Computed values

wurtzite ZnS (P6_3mc) / PET-MAD-S 1.6+D3(BJ) (machine-learned potential) / mean atomic volume 19 Å³ per atom [measured: volume = 19.81 Å³/atom (diffraction)]
body-centered tetragonal Sn (I4/mmm) / MACE-MPA-0 (machine-learned potential) (remark: doubtful: it relaxed to a cell whose proportions differ from the given one's by over 8%) / mean atomic volume 27 Å³ per atom [measured: volume = 29.51 Å³/atom (diffraction)]
monoclinic CaGa4O7 (calcium gallium oxide) (C2/c) / MACE-MPA-0+D3(BJ) (machine-learned potential) / mean atomic volume 14 Å³ per atom [measured: volume = 13.36 Å³/atom (diffraction)]
GaSc3N4 (Cm) / DFT (PBE) / mean atomic volume 13 Å³ per atom
orthorhombic Ga (Cmce) / DFT-LDA / mean atomic volume 19 Å³ per atom [measured: volume = 19.47 Å³/atom (diffraction)]
tetragonal ordered Sr0.5Ca0.5Zr0.5Ti0.5O3 (I-4) / r2SCAN+D3(BJ) / mean atomic volume 12 Å³ per atom
tetragonal Ca3Zn3B2N6 (I4mm) / DFT (PBE) / mean atomic volume 13 Å³ per atom
monoclinic SiC (P2_1) / GFN1-xTB (tight binding) / mean atomic volume 12 Å³ per atom [measured: SiC (R3m): volume = 10.34 Å³/atom (diffraction)]
trigonal NaCaLaI6 (sodium calcium lanthanum iodide) (P312) / DFT (PBE) / mean atomic volume 44 Å³ per atom
orthorhombic Si2As2O (Cmc2_1) / MACE-MPA-0 (machine-learned potential) / mean atomic volume 21 Å³ per atom
orthorhombic ordered Sn0.25Ge0.25Si0.5O2 (Pmmm) / rigid-ion Morse (force field) / mean atomic volume 9 Å³ per atom
tetragonal ordered K1.5Na0.5Se (P-4m2) / DFT-LDA / mean atomic volume 32 Å³ per atom